Simulation summary

| crystal | system | functional | atomic volume [Å^3/atom] | experimental value |
|---|---|---|---|---|
| palmierite-type strontium orthovanadate | +1.5% biaxial strain parallel to (0001) | r2SCAN meta-GGA | 14.4 | unstrained Sr3V2O8 (R-3m): volume 14.10 Å³/atom (diffraction) |